Computed values

cubic AsIn (F-43m) was studied in PBE+D3, where its volume equals 29.2 A^3/atom. Experiment gives it a volume of 27.79 Å³/atom (diffraction).

trigonal Cd<sub>2</sub>SSe (P3m1) (+2.25% biaxial strain in the (0001) plane) was studied in SevenNet-l3i5 (machine-learned potential), where its volume equals 28.8 A^3/atom.

Within PBE+D3, trigonal Be<sub>2</sub>CdHgS<sub>4</sub> (P3m1) is found to have a volume of 19.4 A^3/atom.

Within DFT (PBEsol), tetragonal AlGaTi (I4<sub>1</sub>md) (+2% uniaxial strain along [001]) is found to have a volume of 15.4 A^3/atom.

Within WC, tetragonal CaH<sub>4</sub>Rb<sub>2</sub> (I4/mmm) (-3% biaxial strain in the (110) plane) is found to have a volume of 19.7 A^3/atom. In the lab, unstrained CaH4Rb2 (I4/mmm) shows a volume of 21.43 Å³/atom (diffraction).

MgZn7O8 (Pm) (+1.6% biaxial strain in the (010) plane) was studied in PET-OMat-S (machine-learned potential), where its volume equals 12.6 A^3/atom.

orthorhombic O<sub>2</sub>Si (Ima2) (+1.5% biaxial strain in the (001) plane) was studied in PBE+D3, where its volume equals 18.6 A^3/atom. When unstrained O2Si (P3121) is measured, the volume is 12.58 Å³/atom (diffraction).

hexagonal GeSn (P-6m2) (+1% biaxial strain in the (11-20) plane) was studied in DFT (PBEsol), where its volume equals 28.9 A^3/atom.